DFT results

Calculations on Zn substituting for B (next to 1 C) in B6C (R-3m) (1 in 48) with DFT-LDA (remark: doubtful: it includes the strain energy of another functional's geometry) yield a substitution energy E_sub of 3.61 eV.
With r2SCAN+SOC, we obtain for Pt on the Ag site (PtAg) in tetragonal AgCu6 (I4/mmm) (1 of 5 replaced) an electronic DOS in a window of about ±0.4 eV centered on the Fermi energy of 0.279 states/eV per atom.
With r2SCAN+D3(BJ), we obtain for Sn on the Cu site (SnCu) in tetragonal Pt2CuAl (P4/mmm) (1 of 8 replaced) an electronic DOS in a window of about ±0.4 eV centered on the Fermi energy of 0.219 states/eV per atom.
With PET-OMAD-S (machine-learned potential), we obtain for Al on the Zn site (AlZn) in cubic ZrAgZn2 (Fm-3m) (1 of 16 replaced) a substitution energy E_sub of 0.12 eV.
Calculations on Sn on the Sb site (SnSb) in hexagonal ordered ScAs0.5Sb0.5 (P63/mmc) (1 of 8 replaced) with GGA-PBEsol yield a substitution energy E_sub of 1.07 eV.
With HSE, we obtain for the (110) surface plane of tetragonal Sc2RhPd (P4/mmm) (slab thickness = 4.5 Å) an electronic DOS in a window of about ±0.2 eV centered on the Fermi energy of 0.502 states/eV per atom.
With r²SCAN, we obtain for S on the P site (SP) (8-fold site) in tetragonal NiZrP2 (P4/nmm) (1 of 16 replaced) an electronic DOS in a window of about ±0.4 eV centered on the Fermi energy of 0.474 states/eV per atom.
With WC, we obtain for the (010) surface plane of monoclinic HfO2 (hafnium oxide) (C2/m) (slab thickness = 11.8 Å) (remark: doubtful: it includes the strain energy of another functional's geometry) a surface formation energy of 1.56 J/m².
Calculations on a neutral Ga vacancy (site 1 of 2) in InGa2P3 (C2) (36-atom cell, from the pure elements) with GGA-PBEsol yield a formation energy of 4.31 eV.
With DFT-LDA, we obtain for SnSi3CGe3 (Amm2) an electronic DOS in a window of about ±0.4 eV centered on the Fermi energy of 0.251 states/eV per atom.
With HSE06+D3, we obtain for monoclinic Ti3Br5Cl (Cm) a mass density of 4.825 g/cm3, a mean nearest-neighbour distance of 2.523 angstrom, a lattice parameter a of 5.843 angstrom, a cell length b of 10.12 angstrom, a length of lattice vector c of 7.006 angstrom and a conventional unit cell angle β of 106.0 degrees.
Calculations on Nb3MoCo4Si4 (Pm) with r²SCAN yield a mass density of 7.711 g/cm3, a mean nearest-neighbour distance of 2.374 angstrom, a lattice parameter a of 6.167 angstrom, a cell length b of 3.616 angstrom, a length of lattice vector c of 6.980 angstrom and a conventional unit cell angle β of 90.37 degrees.
With PET-OMat-S (machine-learned potential), we obtain for a neutral Pd-site vacancy (VPd) in a sheet of Pt3PdSe8 (vs. pure elements, 48 atoms/cell) a formation energy of 2.87 eV.
With HSE, we obtain for the (010) surface plane of orthorhombic Mg2ZnO3 (Cmmm) (slab thickness = 19.1 Å) a theoretical bandgap energy of 3.23 eV.
Calculations on a neutral Rb-on-K antisite in Rb2KAu3Bi2 (R-3m) (32-atom cell) with GGA-PBEsol yield a theoretical maximum gap around the Fermi energy of 0.889 eV and a theoretical highest occupied to lowest unoccupied eigenvalue gap of 0.889 eV.
Calculations on a neutral Nb antisite on the Ta site (NbTa) in orthorhombic ordered TiTa0.5Nb0.5C2 (Pmmm) (vs. pure elements, 32 atoms/cell) with HSE (remark: doubtful: it includes the strain energy of another functional's geometry) yield a formation energy of 0.24 eV.
Calculations on Hg on the In site (HgIn) in tetragonal Mg9AgIn2 (P4/mmm) (1 of 8 replaced) with GGA-PBEsol yield an electronic DOS in a window of about ±0.4 eV centered on the Fermi energy of 0.413 states/eV per atom.
With optB86b-vdW, we obtain for orthorhombic Cu3PSe4 (copper selenophosphate) (Pmn21) (remark: doubtful) a theoretical maximum gap around the Fermi energy of 0.207 eV. Experiment gives it a band gap of 1.35 eV (optical band gap).
Calculations on the (11-20) surface plane of rhombohedral NaHgF3 (R3c) (slab thickness = 5.9 Å) with HSE yield a theoretical lowest direct band-gap energy E_dir of 4.150 eV.
Calculations on a neutral S interstitial (S(i)) in monoclinic Na5InS4 (P21/m) (vs. pure elements, 40 atoms/cell) with r2SCAN+rVV10 yield a formation energy of 0.58 eV.
With r²SCAN, we obtain for a two-dimensional (2D) nanosheet of ordered ScAsS0.5Te2.5 (remark: doubtful) an ionization potential of 4.99 eV.
With BEEF-vdW, we obtain for Ta on the Zr site (TaZr) in cubic YZr3N4 (Pm-3m) (1 of 12 replaced) a substitution energy E_sub of 1.97 eV.
Calculations on the (010) surface of Cu2CdSiS3Se (Cm) (15.5 Å film) with r²SCAN yield a conduction band minimum below the vacuum level of 4.16 eV.
With BEEF-vdW, we obtain for N on the B site (NB) (next to 4 Ru) in tetragonal Ca2Ru3CoB4 (P-4m2) (1 of 16 replaced) (remark: doubtful: it includes the strain energy of another functional's geometry) a substitution energy E_sub of 0.56 eV.